First-principles data

DD-RSH-CAM run on MgZn3Te4 in #215, +1.5% isotropic strain within the (110) plane finished: calculated Eg = 2.52 eV; vs experiment: unstrained MgZn3Te4 (alloy, F-43m): band gap 2.4 eV (UV-vis-NIR transmittance)